Computed values

eta2-CuAl by r2SCAN -> cell volume per atom 13.7 A^3/atom [experiment: volume = 14.03 Å³/atom (diffraction)]
(20-1)-oriented Sc2CoSi2 surface (space group C2/m) by r2SCAN -> γ_surf 1.33 J/m^2
Rb5Mn2O8(O2)2 (space group P-1) by r2SCAN -> maximum on-site magnetic moment 0.74 Bohr magnetons, saturation magnetisation μ_0M_s 0.11 T
Mg3Ni5Pt (space group R-3m), neutral Mg vacancy, Mg-rich by r2SCAN -> ΔE_f 2.21 eV